Calculated properties

1. In3Se2S [Cm, no. 8], (001) biaxial strain, ε = +1.5%: PBE+D4 calculated direct band gap 0.157 eV
2. W2Ta3 [Fmmm], on the lattice of W2Mo3: PBEsol calculated band gap 0.0 eV
3. Al8PAs7 [Pm, no. 6]: MS2 directional harmonic mean hole mass ⟨1/mh*⟩⁻¹ 0.290 m_e
4. lithium orthotitanate [Cmcm, no. 63], uniaxial [001] strain of +1%: PBE maximum first-shell bond length around titanium 1.843 Å, avg. transverse strain εT -0.296 %
5. IrNiSi [F-43m, no. 216], at the lattice parameters of CoNiSi: PBEsol mean density of states in a window of roughly ±0.2 eV centred on EF 0.629 states/eV per atom, ⟨vF⟩ 4.279 10⁵ m/s, elastic constant C11 387.3 GPa, elastic constant C12 348.8 GPa, elastic constant C44 -36.61 GPa, maximum local spin moment 0.000 Bohr magnetons
6. rhombohedral bismuth: LDA unit cell dimension a 4.502 Å, c-axis lattice parameter 11.49 Å, density ρ 10.32 g cm⁻³, mean nearest-neighbour distance 3.064 Å, minimum first-shell distance around Bi 3.064 Å, maximum first-shell bond length around bismuth 3.411 Å; vs measured: a = 4.546, c = 11.853 Å (powder XRD), density = 9.78 g/cm³
7. In3P2As [P3m1, no. 156], (0001) biaxial strain, ε = +0.75%: PET-OMat-S+D3(BJ) (machine-learned potential) average volume per atom 27 Å³/atom
8. Ga2Al2PAs3 [P-4m2, no. 115], (001) biaxial strain, ε = -0.5%: GW (G₀W₀@PBE) calculated direct band gap 1.873 eV